Computed values

KZnBi (space group P4/nmm) / DFT (LDA) / calculated band-gap energy: 0.0 eV
Li2ZnSnS4 (space group I-4) / r2SCAN+rVV10 / calculated min. direct gap: 2.684 eV; vs experiment: Li2ZnSnS4 (Pc): band gap = 2.87 eV (powder, diffuse reflectance)
chromium metal (space group Im-3m) / DFT (LDA) (remark: doubtful) / density of states within about 0.2 eV of the Fermi energy: 0.690 states/eV per atom / ⟨v<sub>F</sub>⟩: 5.549 10⁵ m/s / arithmetic mean of the Voigt and Reuss shear moduli: 137.2 GPa / polycrystalline Young's modulus (Hill): 357.4 GPa / C<sub>11</sub>: 567.4 GPa / C<sub>12</sub>: 167.5 GPa; vs experiment: shear modulus = 115.4 GPa, Young's modulus = 279 GPa (293 K), C11 = 339.8 GPa (bcc, 298 K), C12 = 67.8 GPa (bcc, single crystal, 298 K)
ordered Sn<sub>0.25</sub>Si<sub>0.75</sub>C (space group P-43m), ε<sub>biax</sub> = +0.5% in the (111) plane / DFT-PBEsol / V/N: 12 Å³/atom
MgIn2Se4 (space group I-42d) / PBE0@PBE / calculated band-gap energy: 2.4 eV
LiBiBr6 (space group R-3) / DFT (r2SCAN) / calculated band-gap energy: 0.0 eV
ZrSSe, sheet / DFT-PBE (remark: doubtful) / electron affinity (EA): 5.1 eV
nickel(II) chloride, 2D sheet / PET-OMat-S (machine-learned potential) / enthalpy of formation: -0.8 eV/atom
Ti<sub>2</sub>N<sub>2</sub>O (space group Cmc2<sub>1</sub>) / DFT-PBEsol / cell parameter a: 10.03 Å / b-axis lattice constant: 5.981 Å / cell parameter along the c axis: 5.427 Å / D<sub>calc</sub>: 2.853 g/cm^3 / mean nearest-neighbour distance: 1.843 Å / shortest O–neighbor distance in the first coordination shell: 1.811 Å
NiPdPtFe (space group Pmmm) / DFT (LDA) / magnetic moment: 1.1 μ_B/atom
AgW<sub>3</sub> (space group Cmmm), at 3 gigapascals / DFT-PBEsol / longest W bond length in the first coordination shell: 3.197 Å / relative volume change: -1.173 %
Al<sub>5</sub>GaP<sub>6</sub> (space group Cm) / PET-MAD-S 1.6 (machine-learned potential) / V/N: 20 Å³/atom
ordered Cd<sub>0.5</sub>Zn<sub>0.5</sub>Te (space group R-3m) / DFT-PBE / density of states within about 0.2 eV of the Fermi energy: 0.468 states/eV per atom / ⟨v<sub>F</sub>⟩: 5.420 10⁵ m/s
Ag2CuSn (space group Pmn21), at 15 GPa / DFT-PBEsol / cell parameter a: 4.469 Å / b-axis lattice constant: 4.821 Å / cell parameter along the c axis: 5.618 Å / D<sub>calc</sub>: 10.92 g/cm^3 / mean nearest-neighbour distance: 2.723 Å / shortest Sn–neighbor distance in the first coordination shell: 2.718 Å
BiCoZr (space group F-43m), -1% axial strain in the [001] direction / MACE-MPA-0 (machine-learned potential) / V/N: 20 Å³/atom
NaCl-type potassium fluoride / DFT (LDA) / K<sub>0</sub>: 45 GPa; vs experiment: bulk modulus = 30.2 GPa (NaCl structure)
InAgRb<sub>2</sub>Cl<sub>6</sub> double perovskite, ε<sub>biax</sub> = -0.5% in the (001) plane / DFT (r2SCAN) / D<sub>calc</sub>: 3.595 g/cm^3 / mean nearest-neighbour distance: 2.763 Å / shortest Rb–neighbor distance in the first coordination shell: 3.662 Å / longest Rb bond length in the first coordination shell: 3.678 Å / ε<sub>zz</sub> (z normal to the (001) plane): 0.400 %
Cu<sub>5</sub>Ca (space group P6/mmm) / SevenNet-l3i5 (machine-learned potential) / V/N: 15 Å³/atom
Co<sub>2</sub>PdSi<sub>6</sub> (space group P-3m1) / SevenNet-0 (machine-learned potential) / C<sub>44</sub>: 22.16 GPa
cubic perovskite STO, +1.2% axial strain in the [110] direction / DFT-PBEsol / harmonic mean of the directional hole effective masses: 1.120 mₑ / energy relative to the unstrained structure: 1.410 meV per atom / applied uniaxial stress (σ > 0 for tension): 3.377 GPa
CdFeO2 (space group Pmmm) / PET-OMat-S (machine-learned potential) (remark: doubtful) / V/N: 12 Å³/atom
magnesium hafnate (space group Cmce) / SevenNet-0 (machine-learned potential) / K<sub>0</sub>: 118 GPa
Li12Bi4SO11 (space group Amm2) / DFT (r2SCAN) (remark: doubtful: it includes the strain energy of another functional's geometry) / enthalpy of formation: -1.5 eV/atom
ordered Sn<sub>0.5</sub>Ge<sub>0.5</sub>Te (space group P4/mmm), ε<sub>biax</sub> = +2% in the (100) plane / DFT-PBE / energy relative to the unstrained structure: 7.055 meV per atom / average in-plane stress (tensile positive): 1.755 GPa